First-principles data

PBE predicts that the (110) facet of orthorhombic FeCoPd2 in Pmmm (8.8 Å thin film) has an electron work function of 4.8 eV.
r2SCAN gives the (11-20) facet of rhombohedral SnHfGe2 in R3m (8.7 Å thin film) (remark: doubtful: the cells may differ in a second way, such as a distortion that only some of them made, so their differences needn't come from the stated change) an electron work function of 4.7 eV.
PBEsol predicts that the (10-10) surface of TaVC2 in R-3m (4.4 Å film) has an electron work function of 4.1 eV.
LDA predicts that a two-dimensional structure of CuGaO2 (remark: doubtful) has an electron work function of 4.8 eV.
r2SCAN gives the (110) facet of full-Heusler Co2ZrGa (8.5 Å thin film) (remark: doubtful) an electron work function of 3.9 eV.
Experiment gives PdCoO2 (R-3m) a work function of 7.8 eV (single crystal, (0001) face, scanning tunnelling microscopy). PBEsol gives the (11-20) facet of delafossite PdCoO2 (4.2 Å thin film) an electron work function of 4.7 eV.
PBE predicts that a (001)-oriented film of Sr2AuC (~10 Å thick, outermost Au replaced by Hg) has an electron work function of 2.8 eV.
PBE gives the (11-20) facet of L11 PtPd (5.6 Å thin film) an electron work function of 5.2 eV.
PW91 predicts that the (11-20) facet of trigonal InGaBP3 in P3m1 (5.6 Å thin film) (remark: doubtful) has an electron work function of 4.8 eV.
PBE gives the (100) facet of orthorhombic WIrO4 in Cmmm (6.5 Å thin film) an electron work function of 5.6 eV.
PBE gives the (010) facet of monoclinic Ti2CuAl3 in Cm (5.8 Å thin film) an electron work function of 4.0 eV.
PBE gives a (110)-oriented film of W (~11 Å thick, outermost W replaced by Nb) an electron work function of 4.6 eV.
Measurements on V2O3 (R-3c) find a work function of 4.9 eV (photoemission spectroscopy). PBEsol predicts that the (0001) facet of rhombohedral V2O3 (7.1 Å thin film) (remark: doubtful) has an electron work function of 3.5 eV.
BLYP predicts that the (11-20) facet of rhombohedral TiTaCN in R3m (7.7 Å thin film) has an electron work function of 3.0 eV.
PBEsol predicts that the (010) facet of orthorhombic TaW in Cmmm (4.6 Å thin film) has an electron work function of 4.8 eV.
LDA predicts that the (100) facet of orthorhombic AgCuAl in Imm2 (6.0 Å thin film) has an electron work function of 4.2 eV.